DFT results

compound; symmetry; case; theory; remark; result; experiment
(001) monoclinic Ag2CO3 surface; -; thickness t = 10.0 Å; DFT (PBE); -; ionization potential 6.06 eV; -
(11-20) TlBiSeTe surface; R3m, No. 160; thickness t = 4.4 Å; DFT (PBEsol); -; CBM depth below vacuum 3.56 eV; -
Cs4Sb3P3; Cm, No. 8; -; DFT (PBE); -; cell volume per atom 45.7 Å3/atom; -
Zn5CdS2Se4; R3, No. 146; -; MACE-MPA-0 (machine-learned potential); -; "arithmetic mean of the Voigt and Reuss shear moduli 24.11 GPa; aggregate Young's modulus Y (VRH) 63.27 GPa; C11 90.21 GPa; C12 44.03 GPa; C13 33.11 GPa; C33 104.9 GPa"; -
PVO4; I-4; -; WC; -; largest local magnetic moment (spin contribution) 1.828 μB; PVO4 (Cmcm): ordered moment 0.8 μB (for V, 2 K, neutron powder diffraction)
Ag4SSe; Amm2; As substituting for S, 1 in 4; PET-OMat-S (machine-learned potential); -; energy of substitution 1.16 eV; -
(001) Ni3Sn4 surface; C2/m, No. 12; thickness t = 15.0 Å; DFT (r2SCAN); -; calculated band gap E_g 0.00 eV; bulk Ni3Sn4 (C2/m): band gap 0 eV (metallic, no gap)
SnPtS2Se2; P2/m; sheet, 2 layers; rev-vdW-DF2; -; energy of cleavage 0.31 J/m²; -
(11-20) MnZnOTe surface; P3m1, No. 156; thickness t = 7.8 Å; LDA+U; -; calculated band gap E_g 1.33 eV; -
CaCdCl4; C2/m, No. 12; two-dimensional (2D) nanosheet, number of layers: 2; PBE+D3(BJ); -; energy of cleavage 0.20 J/m²; -
rock-salt PbTe; Fm-3m; (001) surface, 19.3 Å film; DFT (PBEsol); -; specific surface energy 0.23 J/m²; -
(110) MoGeSi surface; I4mm, No. 107; thickness t = 7.0 Å; DFT-LDA; doubtful: it includes the strain energy of another functional's geometry; specific surface energy 2.22 J/m²; -
CdCl2; P-4m2; sheet, 5 layers; PBE+D3; -; ionization potential 7.79 eV; -
(100) α-WO3 surface; P4/ncc, No. 130; thickness t = 13.2 Å; DFT (r2SCAN); doubtful: it includes the strain energy of another functional's geometry; specific surface energy 0.98 J/m²; -
Ge3Si3N8; P-6; neutral N vacancy (next to 2 Ge and 1 Si), 28-atom cell, from the pure elements; MACE-MPA-0 (machine-learned potential); -; energy of formation 2.83 eV; -
LiAgBa2F6; Fm-3m, No. 225; -; PW91; -; highest Γ-point phonon frequency of the simulation cell 497.1 cm⁻¹; -
WMoSe4; Cm, No. 8; two-dimensional (2D) nanosheet, 1-layer; HSE06@PBE; -; calculated band gap E_g 1.96 eV; Mo0.5W0.5Se2 (monolayer, P63/mmc): optical gap 1.63 eV (monolayer, 12 K, photoluminescence)
(11-20) Hf2CH surface; R-3m, No. 166; thickness t = 6.5 Å; DFT (PBEsol); -; near-Fermi-level density of states (DOS, window half-width ≈ 0.2 eV) 0.665 states/eV per atom; -
(001) TaAg surface; P4/nmm, No. 129; thickness t = 12.1 Å; DFT (r2SCAN); -; vacuum work function 4.66 eV; -
(11-20) Ga2NP surface; R3m, No. 160; thickness t = 5.3 Å; optB88-vdW; -; CBM depth below vacuum 4.81 eV; -
(100) GeSiO4 surface; Pmn2_1, No. 31; thickness t = 5.6 Å; DFT (PBEsol); -; ionization potential 8.02 eV; -
InAlO3; C2/m, No. 12; -; HSE06@PBE; -; "calculated widest DOS gap near the Fermi level E_F 3.995 eV; calculated ε(lowest unoccupied) − ε(highest occupied) 3.995 eV"; -
Nb3Al8; C2/m, No. 12; -; PET-OMat-S (machine-learned potential); without LO-TO splitting; highest Γ-point phonon frequency 343 cm⁻¹; -
(110) MgV2O6 surface; C2/m, No. 12; thickness t = 12.7 Å; DFT (PBE); doubtful: it includes the strain energy of another functional's geometry; specific surface energy 0.53 J/m²; -